SnSiO4 (P21) / HSE06 / calculated largest gap near E_F 4.205 eV / calculated energy of the lowest unoccupied state relative to the highest occupied state 4.205 eV
GeS, sheet / PBE / calculated largest gap near E_F 1.776 eV / calculated energy of the lowest unoccupied state relative to the highest occupied state 1.776 eV
SnGeSi2O8 (P1), B substituting for Si (site 2 of 2), 1 in 4 / HSE06@PBE / calculated largest gap near E_F 3.056 eV / calculated energy of the lowest unoccupied state relative to the highest occupied state 1.510 eV / total spin magnetic moment of the cell 1 μ_B / largest atomic spin magnetic moment 0.299 μ_B
cubic ordered Mg0.75Zn0.25Te (#215), I dopant on a Te site (I_Te), 1/16 substitution / PBEsol / calculated largest gap near E_F 1.806 eV / calculated energy of the lowest unoccupied state relative to the highest occupied state 0.000 eV
orthorhombic HfSn2GeO8 (#35) / HSE06@PBE / calculated largest gap near E_F 3.245 eV / calculated energy of the lowest unoccupied state relative to the highest occupied state 3.245 eV
monoclinic ordered GeS0.5Se0.5 (#11), Al dopant on a Ge site (Al_Ge) (next to 2 S and 1 Se), 1/16 substitution / HSE06@PBE (remark: doubtful) / calculated largest gap near E_F 0.647 eV [expt.: undoped GeS0.5Se0.5 (alloy, Pnma): band gap 1.28 eV (optical absorption)]
monoclinic ordered Sn0.2Si0.8C (#8) / PBE0 / calculated largest gap near E_F 2.558 eV / calculated energy of the lowest unoccupied state relative to the highest occupied state 2.558 eV
monoclinic In3Ga3P5As (#8) / r2SCAN / calculated largest gap near E_F 0.893 eV / calculated energy of the lowest unoccupied state relative to the highest occupied state 0.893 eV
rhombohedral ordered Mg0.5Hg0.5Se0.5Te0.5 (#160) / LAK / calculated largest gap near E_F 0.791 eV / calculated energy of the lowest unoccupied state relative to the highest occupied state 0.791 eV
trigonal ScGeBi3Te7 (#156), neutral missing Te atom (V_Te) (site 7 of 7), cell size N_atoms = 36 / LDA (remark: doubtful: the moment doesn't fit the electron count, so bands are partly filled on this k-mesh) / calculated largest gap near E_F 0.607 eV / calculated energy of the lowest unoccupied state relative to the highest occupied state 0.000 eV
Sc2Te3, two-dimensional structure / HSE06 / calculated largest gap near E_F 1.120 eV / calculated energy of the lowest unoccupied state relative to the highest occupied state 1.120 eV
orthorhombic ordered Hf0.5Ti0.5O2 (#26), neutral missing O atom (V_O) (next to 2 Ti), cell size N_atoms = 24 / HSE06 / calculated largest gap near E_F 3.184 eV / calculated energy of the lowest unoccupied state relative to the highest occupied state 1.558 eV [expt.: Hf0.5Ti0.5O2 (orthorhombic, Pbcn): optical gap 3.42 eV (nanostructure, nanocrystalline sputtered film, allowed indirect transition, optical transmission)]